Task: estimate the GFN1-xTB (tight binding) result for AlGaInAs3 (Cm).
Answer: lowest ω_opt(Γ) (< 0 if imaginary) 20.22 cm^-1

Task: estimate the MACE-MPA-0 (machine-learned potential) result for SrClI (F-43m) (remark: without LO-TO splitting).
Answer: highest phonon wavenumber at q = 0 (without LO–TO splitting) 112 cm^-1

Task: estimate the DFT-PBEsol result for Os4GeSi3 (R3) (+1.5% (11-20) biaxial strain).
Answer: theoretical min. direct gap 0.461 eV

Task: estimate the rigid-ion Morse (force field) result for rhombohedral BaTiO3 (R3m) (-2% biaxial strain in the (0001) plane) (remark: doubtful).
Answer: mean atomic volume 12.4 Å³/atom
In the lab, unstrained BaTiO3 (R3m) shows a volume of 12.85 Å³/atom (diffraction).

Task: estimate the DFT (LDA) result for CdCs2Se2O6 (R-3m) (-0.75% (10-10) biaxial strain).
Answer: length of lattice vector a 5.768 angstrom, lattice parameter c 20.01 angstrom, density ρ 5.500 g/cm3, average nearest-neighbor distance 2.005 angstrom, minimum first-shell distance around Cd 2.297 angstrom and maximum distance from Cd to its first-shell neighbors 2.311 angstrom
Measurements on unstrained CdCs2Se2O6 (R-3m) find a = 5.825, c = 20.801 Å (298 K, diffraction).

Task: estimate the DFT-PBE result for MoZrN2 (R-3m).
Answer: DOS near EF (about ±0.2 eV) 0.525 states/eV per atom and average Fermi velocity 4.836 10⁵ m/s

Task: estimate the MACE-MPA-0 (machine-learned potential) result for cubic Na3SbSe4 (I-43m) (remark: without LO-TO splitting).
Answer: highest phonon wavenumber at q = 0 (without LO–TO splitting) 229 cm^-1

Q: What does PBE+D3(BJ) give for SnPbI6 (R3)?
A: The arithmetic mean of the Voigt and Reuss shear moduli is 5.50 GPa, the Young's modulus (Voigt–Reuss–Hill average) is 14.31 GPa, the C11 is 19.92 GPa, the C12 is 7.75 GPa and the C13 is 8.05 GPa.

Task: estimate the SevenNet-l3i5 (machine-learned potential) result for SnLi2TeO6 (R3) (remark: without LO-TO splitting).
Answer: highest phonon wavenumber at q = 0 (without LO–TO splitting) 726 cm^-1

Q: What does PET-OMAD-S (machine-learned potential) give for In2YN3 (P-3m1)?
A: The mean atomic volume is 13.1 Å³/atom.

Q: What does LAK give for tistarite (Ti2O3) (+3% (0001) biaxial strain) (remark: doubtful)?
A: The DOS near EF (about ±0.2 eV) is 0.187 states/eV per atom.

Q: What does PW91 give for Ta2VC3 (Immm)?
A: The theoretical Eg is 0.00 eV.